First-principles data

We ran HSE06 on Hg4STe3 (P-43m) (+1.5% biaxial strain in the (001) plane) and found that its calculated band gap is 0.00 eV.
When LaIr2GeSi (I4mm) is calculated with HSE06, the calculated band gap is 0.00 eV.
When Al2YZn3 (Cmmm) is calculated with PBEsol, the calculated band gap is 0.00 eV.
When Bi4SSeTe4 (R3m) is calculated with rev-vdW-DF2, the calculated band gap is 0.15 eV.
When SO3 (Cmcm) is calculated with HSE06+D3, the calculated band gap is 5.48 eV.
We ran LDA on C18H8N4Te2 (C2/m) and found that its calculated band gap is 0.00 eV.
When O3SiZn (R32) (-1.5% biaxial strain in the (0001) plane) is calculated with GW (G0W0 from PBE), the calculated band gap is 5.80 eV.
When MgBi2O6 (P42/mnm) (+3% uniaxial strain along [110], other dimensions held) is calculated with r2SCAN, the calculated band gap is 0.00 eV. Experiment gives unstrained MgBi2O6 (P42/mnm) a band gap of 1.8 eV (powder, optical band gap).
We ran HSE06 on AsAuCs3Rb2Sb (R3m) and found that its calculated band gap is 1.41 eV.
We ran HISS on BiScTe (P4/nmm) and found that its calculated band gap is 0.00 eV.
When C4Mo2NbSi (P3m1) (P3m1 order with 30% unlike pairs) is calculated with mBEEF, the calculated band gap is 0.00 eV.
When C14H10In2Cl4O4 (P-1) (on the lattice of C14H10Al2Cl4O4) is calculated with DD-RSH-CAM+SOC, the calculated band gap is 5.68 eV.
When CoH6KZn (P312) (at 5 GPa) is calculated with HSE06, the calculated band gap is 2.84 eV.
When akimotoite (MgSiO3) (R-3) is calculated with HSE06, the calculated band gap is 8.20 eV. As measured, MgSiO3 (enstatite, Pbca) has a band gap of 8.8 eV (300 K, normal-incidence specular reflectance).
When Hf4Se8SnTe2 (P3m1) is calculated with HSE06, the calculated band gap is 0.00 eV.
We ran HSE06 on Ba3CaHf2Se8 (P-3m1) and found that its calculated band gap is 2.59 eV.
When MnFeZrGe2 (I-4m2) is calculated with PBEsol, the calculated band gap is 0.00 eV.
When SSc2Se2 (C2/m) is calculated with evGW@r2SCAN, the calculated band gap is 2.46 eV.
We ran HSE06+D3 on C24H20Si (P-421c) (+1% biaxial strain in the (110) plane, other dimensions held) and found that its calculated band gap is 5.09 eV.
When BrEuO (P4/nmm) (+1.6% uniaxial strain along [001]) is calculated with rev-vdW-DF2, the calculated band gap is 0.00 eV.
We ran HSE06 on AlB5N4P2 (R3) (-1% biaxial strain in the (0001) plane) and found that its calculated band gap is 3.19 eV.
When FeHf2Si2 (Immm) is calculated with LDA, the calculated band gap is 0.00 eV.
When C4H4FN3O (P21/c) is calculated with HSE06+D3, the calculated band gap is 4.19 eV.
When Sn6H12N3OP (R3m) is calculated with HISS+SOC, the calculated band gap is 3.76 eV.
When Cu4Al (P213) is calculated with LDA, the calculated band gap is 0.00 eV.
We ran PBEsol+SOC on Co3Ni4 (C2/m) and found that its calculated band gap is 0.00 eV.
We ran HSE06 on Ge2RuV5 (P-4m2) (-0.8% uniaxial strain along [100]) and found that its calculated band gap is 0.00 eV.
When AgF6Ru (P-31c) is calculated with HSE06, the calculated band gap is 1.92 eV.
When C3CrHfTa (Imm2) is calculated with PBEsol+DMFT, the calculated band gap is 0.00 eV.
When Al2As3Ga (P3m1) (+2.4% biaxial strain in the (0001) plane) is calculated with BLYP, the calculated band gap is 0.74 eV.
We ran LC-ωPBE on CdMgSeTe (Pmn21) (on the lattice of HgMgSeTe) and found that its calculated band gap is 6.58 eV.
When GeMo3Nb3Pb (R3) is calculated with HISS, the calculated band gap is 0.00 eV.